| Formula | Space group | Theory | Result | experimental value |
|---|---|---|---|---|
| NiAs-type BaO | - | Boltzmann equation in r2SCAN | share of the lattice thermal conductivity that is tunnelling between modes in r2SCAN at 300 K 4.22 %; ratio of the best direction's lattice thermal conductivity to the worst's at 300 K by the Boltzmann equation in r2SCAN 1.18; lattice thermal conductivity in its worst direction at 300 K by the Boltzmann equation in r2SCAN 4.23 W/(m K); mean width of the phonons, as a share of their frequency, in r2SCAN at 300 K 4.2 %; mean lattice thermal conductivity at 300 K by the Boltzmann equation in r2SCAN 4.48 W/(m K) | BaO (Fm-3m): thermal conductivity = 3 W/(m K) (300 K, experimental value quoted from Landolt-Börnstein) |
| TlCuZrSe3 | Cmcm | Boltzmann equation in r2SCAN | share of the lattice thermal conductivity that is tunnelling between modes in r2SCAN at 300 K 18.63 %; mean width of the phonons, as a share of their frequency, in r2SCAN at 300 K 5.6 %; mean lattice thermal conductivity at 300 K by the Boltzmann equation in r2SCAN 1.06 W/(m K) | thermal conductivity = 1.15 W/(m K) (295 K) |
| CuAlTeS | Cc | Boltzmann equation in r2SCAN | share of the lattice thermal conductivity that is tunnelling between modes in r2SCAN at 300 K 1.18 %; ratio of the best direction's lattice thermal conductivity to the worst's at 300 K by the Boltzmann equation in r2SCAN 1.31; lattice thermal conductivity in its worst direction at 300 K by the Boltzmann equation in r2SCAN 6.11 W/(m K); mean width of the phonons, as a share of their frequency, in r2SCAN at 300 K 2.2 %; mean lattice thermal conductivity at 300 K by the Boltzmann equation in r2SCAN 6.91 W/(m K) | - |
| BaSr3O4 | Pm-3m | Boltzmann equation in r2SCAN | share of the lattice thermal conductivity that is tunnelling between modes in r2SCAN at 300 K 7.60 %; ratio of the best direction's lattice thermal conductivity to the worst's at 300 K by the Boltzmann equation in r2SCAN 1.00; lattice thermal conductivity in its worst direction at 300 K by the Boltzmann equation in r2SCAN 4.01 W/(m K); mean width of the phonons, as a share of their frequency, in r2SCAN at 300 K 5.7 %; mean lattice thermal conductivity at 300 K by the Boltzmann equation in r2SCAN 4.01 W/(m K) | - |
| Cu2HgGeTeS3 | Cm | Boltzmann equation in r2SCAN | share of the lattice thermal conductivity that is tunnelling between modes in r2SCAN at 300 K 7.20 %; ratio of the best direction's lattice thermal conductivity to the worst's at 300 K by the Boltzmann equation in r2SCAN 1.32; lattice thermal conductivity in its worst direction at 300 K by the Boltzmann equation in r2SCAN 1.09 W/(m K); mean width of the phonons, as a share of their frequency, in r2SCAN at 300 K 4.1 %; mean lattice thermal conductivity at 300 K by the Boltzmann equation in r2SCAN 1.33 W/(m K) | - |
| Er7IrI12 | R-3 | Boltzmann equation in r2SCAN | share of the lattice thermal conductivity that is tunnelling between modes in r2SCAN at 300 K 12.94 %; ratio of the best direction's lattice thermal conductivity to the worst's at 300 K by the Boltzmann equation in r2SCAN 1.20; lattice thermal conductivity in its worst direction at 300 K by the Boltzmann equation in r2SCAN 0.54 W/(m K); mean width of the phonons, as a share of their frequency, in r2SCAN at 300 K 2.4 %; mean lattice thermal conductivity at 300 K by the Boltzmann equation in r2SCAN 0.58 W/(m K) | - |
| CuAlTeSe | Cc | Boltzmann equation in r2SCAN | share of the lattice thermal conductivity that is tunnelling between modes in r2SCAN at 300 K 1.26 %; ratio of the best direction's lattice thermal conductivity to the worst's at 300 K by the Boltzmann equation in r2SCAN 1.17; lattice thermal conductivity in its worst direction at 300 K by the Boltzmann equation in r2SCAN 6.19 W/(m K); mean width of the phonons, as a share of their frequency, in r2SCAN at 300 K 1.5 %; mean lattice thermal conductivity at 300 K by the Boltzmann equation in r2SCAN 6.66 W/(m K) | - |
| TlZn3GaO6 | R3m | Boltzmann equation in r2SCAN | share of the lattice thermal conductivity that is tunnelling between modes in r2SCAN at 300 K 1.50 %; ratio of the best direction's lattice thermal conductivity to the worst's at 300 K by the Boltzmann equation in r2SCAN 1.97; lattice thermal conductivity in its worst direction at 300 K by the Boltzmann equation in r2SCAN 10.01 W/(m K); mean width of the phonons, as a share of their frequency, in r2SCAN at 300 K 1.6 %; mean lattice thermal conductivity at 300 K by the Boltzmann equation in r2SCAN 16.51 W/(m K) | - |
| Ba3Rh(CN)3 | P63/m | Boltzmann equation in r2SCAN | share of the lattice thermal conductivity that is tunnelling between modes in r2SCAN at 300 K 10.48 %; ratio of the best direction's lattice thermal conductivity to the worst's at 300 K by the Boltzmann equation in r2SCAN 1.75; lattice thermal conductivity in its worst direction at 300 K by the Boltzmann equation in r2SCAN 1.48 W/(m K); mean width of the phonons, as a share of their frequency, in r2SCAN at 300 K 5.3 %; mean lattice thermal conductivity at 300 K by the Boltzmann equation in r2SCAN 1.85 W/(m K) | - |
| Mg2HgCdS4 | I-42m | Boltzmann equation in r2SCAN | share of the lattice thermal conductivity that is tunnelling between modes in r2SCAN at 300 K 3.34 %; ratio of the best direction's lattice thermal conductivity to the worst's at 300 K by the Boltzmann equation in r2SCAN 2.24; lattice thermal conductivity in its worst direction at 300 K by the Boltzmann equation in r2SCAN 2.16 W/(m K); mean width of the phonons, as a share of their frequency, in r2SCAN at 300 K 2.3 %; mean lattice thermal conductivity at 300 K by the Boltzmann equation in r2SCAN 3.95 W/(m K) | - |
| Rb3AuGe4 | Pmmn | Boltzmann equation in r2SCAN | share of the lattice thermal conductivity that is tunnelling between modes in r2SCAN at 300 K 16.12 %; ratio of the best direction's lattice thermal conductivity to the worst's at 300 K by the Boltzmann equation in r2SCAN 2.35; lattice thermal conductivity in its worst direction at 300 K by the Boltzmann equation in r2SCAN 0.36 W/(m K); mean width of the phonons, as a share of their frequency, in r2SCAN at 300 K 5.9 %; mean lattice thermal conductivity at 300 K by the Boltzmann equation in r2SCAN 0.55 W/(m K) | - |
| Mg2OTe | Pmmn | Boltzmann equation in r2SCAN | share of the lattice thermal conductivity that is tunnelling between modes in r2SCAN at 300 K 6.70 %; ratio of the best direction's lattice thermal conductivity to the worst's at 300 K by the Boltzmann equation in r2SCAN 2.07; lattice thermal conductivity in its worst direction at 300 K by the Boltzmann equation in r2SCAN 2.85 W/(m K); mean width of the phonons, as a share of their frequency, in r2SCAN at 300 K 3.3 %; mean lattice thermal conductivity at 300 K by the Boltzmann equation in r2SCAN 4.41 W/(m K) | - |
| Cd4OS3 | Pmn2_1 | Boltzmann equation in r2SCAN | share of the lattice thermal conductivity that is tunnelling between modes in r2SCAN at 300 K 2.20 %; ratio of the best direction's lattice thermal conductivity to the worst's at 300 K by the Boltzmann equation in r2SCAN 1.23; lattice thermal conductivity in its worst direction at 300 K by the Boltzmann equation in r2SCAN 4.81 W/(m K); mean width of the phonons, as a share of their frequency, in r2SCAN at 300 K 1.1 %; mean lattice thermal conductivity at 300 K by the Boltzmann equation in r2SCAN 5.32 W/(m K) | - |
| RbCuHfSe3 | P2_1/m | Boltzmann equation in r2SCAN | share of the lattice thermal conductivity that is tunnelling between modes in r2SCAN at 300 K 8.21 %; ratio of the best direction's lattice thermal conductivity to the worst's at 300 K by the Boltzmann equation in r2SCAN 3.94; lattice thermal conductivity in its worst direction at 300 K by the Boltzmann equation in r2SCAN 0.58 W/(m K); mean width of the phonons, as a share of their frequency, in r2SCAN at 300 K 3.1 %; mean lattice thermal conductivity at 300 K by the Boltzmann equation in r2SCAN 1.41 W/(m K) | - |
| SrNb4O10 | P1 | Boltzmann equation in r2SCAN | share of the lattice thermal conductivity that is tunnelling between modes in r2SCAN at 300 K 13.69 %; ratio of the best direction's lattice thermal conductivity to the worst's at 300 K by the Boltzmann equation in r2SCAN 1.60; lattice thermal conductivity in its worst direction at 300 K by the Boltzmann equation in r2SCAN 2.61 W/(m K); mean width of the phonons, as a share of their frequency, in r2SCAN at 300 K 2.4 %; mean lattice thermal conductivity at 300 K by the Boltzmann equation in r2SCAN 3.56 W/(m K) | - |
| CaSmMgNbO6 | Pc | Boltzmann equation in r2SCAN | share of the lattice thermal conductivity that is tunnelling between modes in r2SCAN at 300 K 14.43 %; ratio of the best direction's lattice thermal conductivity to the worst's at 300 K by the Boltzmann equation in r2SCAN 1.19; lattice thermal conductivity in its worst direction at 300 K by the Boltzmann equation in r2SCAN 3.07 W/(m K); mean width of the phonons, as a share of their frequency, in r2SCAN at 300 K 2.4 %; mean lattice thermal conductivity at 300 K by the Boltzmann equation in r2SCAN 3.38 W/(m K) | - |
| Ag2InGaS4 | I-42m | Boltzmann equation in r2SCAN | share of the lattice thermal conductivity that is tunnelling between modes in r2SCAN at 300 K 10.98 %; ratio of the best direction's lattice thermal conductivity to the worst's at 300 K by the Boltzmann equation in r2SCAN 1.77; lattice thermal conductivity in its worst direction at 300 K by the Boltzmann equation in r2SCAN 0.77 W/(m K); mean width of the phonons, as a share of their frequency, in r2SCAN at 300 K 4.2 %; mean lattice thermal conductivity at 300 K by the Boltzmann equation in r2SCAN 1.17 W/(m K) | - |
| Sr-åkermanite (Sr2MgSi2O7) | - | Boltzmann equation in r2SCAN | share of the lattice thermal conductivity that is tunnelling between modes in r2SCAN at 300 K 17.08 %; ratio of the best direction's lattice thermal conductivity to the worst's at 300 K by the Boltzmann equation in r2SCAN 1.41; lattice thermal conductivity in its worst direction at 300 K by the Boltzmann equation in r2SCAN 2.24 W/(m K); mean width of the phonons, as a share of their frequency, in r2SCAN at 300 K 2.9 %; mean lattice thermal conductivity at 300 K by the Boltzmann equation in r2SCAN 2.86 W/(m K) | - |
| BaCu2O2 | I4_1/amd | Boltzmann equation in r2SCAN | share of the lattice thermal conductivity that is tunnelling between modes in r2SCAN at 300 K 10.9 %; ratio of the best direction's lattice thermal conductivity to the worst's at 300 K by the Boltzmann equation in r2SCAN 1.38; lattice thermal conductivity in its worst direction at 300 K by the Boltzmann equation in r2SCAN 2.30 W/(m K); mean width of the phonons, as a share of their frequency, in r2SCAN at 300 K 4.1 %; mean lattice thermal conductivity at 300 K by the Boltzmann equation in r2SCAN 2.88 W/(m K) | - |
| CaMg3O4 | Pm-3m | Boltzmann equation in r2SCAN | share of the lattice thermal conductivity that is tunnelling between modes in r2SCAN at 300 K 5.32 %; ratio of the best direction's lattice thermal conductivity to the worst's at 300 K by the Boltzmann equation in r2SCAN 1.00; lattice thermal conductivity in its worst direction at 300 K by the Boltzmann equation in r2SCAN 13.44 W/(m K); mean width of the phonons, as a share of their frequency, in r2SCAN at 300 K 3.8 %; mean lattice thermal conductivity at 300 K by the Boltzmann equation in r2SCAN 13.44 W/(m K) | - |
| Cu2InAlS4 | I-42m | Boltzmann equation in r2SCAN | share of the lattice thermal conductivity that is tunnelling between modes in r2SCAN at 300 K 1.69 %; ratio of the best direction's lattice thermal conductivity to the worst's at 300 K by the Boltzmann equation in r2SCAN 1.19; lattice thermal conductivity in its worst direction at 300 K by the Boltzmann equation in r2SCAN 6.03 W/(m K); mean width of the phonons, as a share of their frequency, in r2SCAN at 300 K 2.9 %; mean lattice thermal conductivity at 300 K by the Boltzmann equation in r2SCAN 6.77 W/(m K) | - |
| Cu2CdSnSeS3 | Cm | Boltzmann equation in r2SCAN | share of the lattice thermal conductivity that is tunnelling between modes in r2SCAN at 300 K 2.04 %; ratio of the best direction's lattice thermal conductivity to the worst's at 300 K by the Boltzmann equation in r2SCAN 1.23; lattice thermal conductivity in its worst direction at 300 K by the Boltzmann equation in r2SCAN 4.72 W/(m K); mean width of the phonons, as a share of their frequency, in r2SCAN at 300 K 3.1 %; mean lattice thermal conductivity at 300 K by the Boltzmann equation in r2SCAN 5.17 W/(m K) | - |
| Ca2YNbO6 | P2_1/c | Boltzmann equation in r2SCAN | share of the lattice thermal conductivity that is tunnelling between modes in r2SCAN at 300 K 25.28 %; ratio of the best direction's lattice thermal conductivity to the worst's at 300 K by the Boltzmann equation in r2SCAN 1.17; lattice thermal conductivity in its worst direction at 300 K by the Boltzmann equation in r2SCAN 2.54 W/(m K); mean width of the phonons, as a share of their frequency, in r2SCAN at 300 K 3.8 %; mean lattice thermal conductivity at 300 K by the Boltzmann equation in r2SCAN 2.74 W/(m K) | - |
| LuAlO3 | Pnma | Boltzmann equation in r2SCAN | share of the lattice thermal conductivity that is tunnelling between modes in r2SCAN at 300 K 4.63 %; ratio of the best direction's lattice thermal conductivity to the worst's at 300 K by the Boltzmann equation in r2SCAN 1.11; lattice thermal conductivity in its worst direction at 300 K by the Boltzmann equation in r2SCAN 10.37 W/(m K); mean width of the phonons, as a share of their frequency, in r2SCAN at 300 K 1.4 %; mean lattice thermal conductivity at 300 K by the Boltzmann equation in r2SCAN 11.11 W/(m K) | thermal conductivity = 11 W/(m K) (perovskite, single crystal, 298 K, undoped, approximate average of literature data) |
| CsGdBeTe3 | Cmcm | Boltzmann equation in r2SCAN | share of the lattice thermal conductivity that is tunnelling between modes in r2SCAN at 300 K 11.11 %; mean width of the phonons, as a share of their frequency, in r2SCAN at 300 K 5.4 % | - |
| Li8GeO6 | P6_3cm | Boltzmann equation in r2SCAN | share of the lattice thermal conductivity that is tunnelling between modes in r2SCAN at 300 K 10.7 %; ratio of the best direction's lattice thermal conductivity to the worst's at 300 K by the Boltzmann equation in r2SCAN 1.06; lattice thermal conductivity in its worst direction at 300 K by the Boltzmann equation in r2SCAN 7.24 W/(m K); mean width of the phonons, as a share of their frequency, in r2SCAN at 300 K 2.4 %; mean lattice thermal conductivity at 300 K by the Boltzmann equation in r2SCAN 7.51 W/(m K) | - |
| Hf2TiO6 | P4_2/mnm | Boltzmann equation in r2SCAN | share of the lattice thermal conductivity that is tunnelling between modes in r2SCAN at 300 K 7.65 %; ratio of the best direction's lattice thermal conductivity to the worst's at 300 K by the Boltzmann equation in r2SCAN 1.18; lattice thermal conductivity in its worst direction at 300 K by the Boltzmann equation in r2SCAN 7.02 W/(m K); mean width of the phonons, as a share of their frequency, in r2SCAN at 300 K 3.2 %; mean lattice thermal conductivity at 300 K by the Boltzmann equation in r2SCAN 7.43 W/(m K) | - |
| ScGaO3 | P6_3cm | Boltzmann equation in r2SCAN | share of the lattice thermal conductivity that is tunnelling between modes in r2SCAN at 300 K 6.24 %; ratio of the best direction's lattice thermal conductivity to the worst's at 300 K by the Boltzmann equation in r2SCAN 1.04; lattice thermal conductivity in its worst direction at 300 K by the Boltzmann equation in r2SCAN 12.85 W/(m K); mean width of the phonons, as a share of their frequency, in r2SCAN at 300 K 1.7 %; mean lattice thermal conductivity at 300 K by the Boltzmann equation in r2SCAN 13.03 W/(m K) | - |